HSE06@PBE gives cubic Al2HgSe4 in Fd-3m, no. 227 a calculated smallest direct gap of 1.266 eV.

GGA-PBE predicts that tetragonal Ga6PdLa in P4/mmm, no. 123 ((110) plane strained biaxially by -1.2%) has a calculated energy band gap of 0.00 eV.

SevenNet-l3i5 (machine-learned potential) predicts that rhombohedral AlBi3O6 in R3, no. 146 has a compression modulus of 93 GPa.

GGA-PBEsol gives Ce2RuBiO6 in P4/mmm (remark: doubtful) a mass per unit volume of 8.088 g cm⁻³, a mean NN distance of 2.182 Å, a length of lattice vector a of 5.841 Å, a c-axis length of 4.130 Å and a mean bond length between the Bi site and its 6 nearest neighbours of 2.137 Å.

GGA-PBE predicts that orthorhombic LiNaC2 in Imm2, no. 44 (ε_biax = +3% in the (010) plane, all other strains zero) has a mean NN distance of 1.833 Å.

MACE-MPA-0 (machine-learned potential) gives cubic SnPdMgLi in F-43m, no. 216 a Hill-averaged shear modulus GH of 33.03 GPa, a Young's modulus (Voigt–Reuss–Hill average) of 85.87 GPa, an elastic stiffness coefficient c11 of 90.95 GPa, an elastic stiffness coefficient c12 of 61.85 GPa, an elastic stiffness coefficient c44 of 56.63 GPa and a Poisson's ratio (Voigt–Reuss–Hill average) of 0.300.

PET-OMAD-S (machine-learned potential) predicts that La2RuAlO6 in P4/mmm (at 12 GPa) has a mean atomic volume of 11.0 Å^3/atom.

GGA-PBEsol predicts that Ti2SiSn in Pmmm (on the lattice of Ti2SiGe) has a density of states within about 0.2 eV of the Fermi energy of 0.602 states/eV per atom.

PBE+U gives orthorhombic In4CuEu in Cmcm, no. 63 a net magnetization of 0.00 μ_B/atom.

GGA-PBE gives rhombohedral SnZn2SiO6 in R3, no. 146 (ε_biax = +2.4% in the (0001) plane, all other strains zero) a conduction-band effective mass of 0.23 m_0.

SevenNet-l3i5 (machine-learned potential) predicts that MgSnZn2O4 in P3m1 has an elastic stiffness coefficient c11 of 134.2 GPa, an elastic stiffness coefficient c12 of 64.28 GPa, an elastic stiffness coefficient c13 of 44.49 GPa, an elastic stiffness coefficient c33 of 144.3 GPa and an elastic stiffness coefficient c44 of -2.56 GPa.

r²SCAN gives monoclinic TiZr4HfN6 in Cm, no. 8 a density of states within about 0.4 eV of the Fermi energy of 0.282 states/eV per atom.

GFN1-xTB (tight binding) gives orthorhombic SnMo3S8 in Pmm2, no. 25 ((010) plane strained biaxially by -1.2%) (remark: doubtful: it relaxed to a cell whose proportions differ from the given one's by over 8%) a mean atomic volume of 17.7 Å^3/atom.

GGA-PBEsol gives trigonal NiCoFe in P3m1, no. 156 a density of states within about 0.2 eV of the Fermi energy of 1.203 states/eV per atom, a ⟨vF⟩ of 2.477 10⁵ m/s, a spin polarisation of the electronic states near the Fermi level of -72.58 % and a maximum spin magnetic moment on a single atom of 2.536 Bohr magnetons.

GGA-PBE gives Pd2AgAu in Fm-3m (remark: without LO-TO splitting) a maximum zone-center phonon frequency (no LO-TO splitting) of 170 1/cm.

r²SCAN predicts that orthorhombic VCoSr3O7 in Aea2, no. 41 has a maximum spin magnetic moment on a single atom of 2.790 Bohr magnetons.

GGA-PBEsol predicts that rhombohedral Sb3Ga2P3As2 in R3m, no. 160 has a formation energy from the elements of 0.09 eV/atom.

r2SCAN+rVV10 predicts that monoclinic GaInAsSb in Cm, no. 8 has a mean distance between the As site and its first-shell neighbors of 2.575 Å.

SCAN predicts that tetragonal Ti2CaPbO6 in I-42m, no. 121 (at the lattice parameters of PbCaHf2O6) (remark: doubtful) has a hole conductivity effective mass (directional harmonic mean) of 1.834 m_0.

GGA-PBE gives Ge5Si3 in P3m1 (remark: doubtful: it includes the strain energy of another functional's geometry) a formation energy from the elements of 0.05 eV/atom.

GGA-PBEsol predicts that monoclinic TaPO in C2/m, no. 12 has a density of states within about 0.4 eV of the Fermi energy of 0.333 states/eV per atom.

r²SCAN gives trigonal Bi2Mg2Ca in P-3m1, no. 164 a hole conductivity effective mass (directional harmonic mean) of 0.155 m_0. When it is measured, the hole mass is 0.46 m_e (single crystal, density-of-states mass from room-temperature Seebeck and Hall data).

GGA-PBE gives cubic CoAl3 in Pm-3m, no. 221 a compression modulus of 125 GPa.

PBE+D3(BJ) predicts that S in P3221 (at 3 GPa) has a static dielectric constant of 9.4. Measurements on S (Fddd) at ambient pressure find a static permittivity of 4 (293 K, mean value).

PBE+D3(BJ) predicts that hexagonal GaBNAs in P-6m2, no. 187 has a lowest q = 0 optical phonon frequency ν_opt (minus sign if imaginary) of 23.36 1/cm.

PET-OMAD-S (machine-learned potential) predicts that orthorhombic FeSbAs in Pmn21, no. 31 ((001) plane strained biaxially by +1%) (remark: without LO-TO splitting) has a maximum zone-center phonon frequency (no LO-TO splitting) of 299 1/cm.

r2SCAN+D3(BJ) gives trigonal ZrHf2S6 in P-3m1, no. 164 (uniaxial [1-100] strain of -0.75%) a calculated energy band gap of 1.20 eV.

PBE+U predicts that monoclinic NiLi2Na4O4 in P21/m, no. 11 has a formation energy from the elements of -1.54 eV/atom.

MACE-MPA-0 (machine-learned potential) gives tetragonal Pb3STe2 in I4/mmm, no. 139 a mean atomic volume of 32.8 Å^3/atom.

r2SCAN+rVV10 predicts that trigonal Al2Ga2N3As in P3m1, no. 156 (uniaxial [11-20] strain of -1%) has a density of states within about 0.2 eV of the Fermi energy of 0.134 states/eV per atom.

mBJ predicts that rhombohedral MnGeO3 in R3c, no. 161 (pressure: 5 GPa) (remark: not the ground state) has a net magnetization of 1.00 μ_B/atom.

GGA-PBE predicts that w-BN in P63mc (+1.5% uniaxial strain along [0001], other dimensions held) has an E_strained − E_unstrained of 4.060 meV per atom and a uniaxial stress σ (positive in tension) of 14.21 GPa.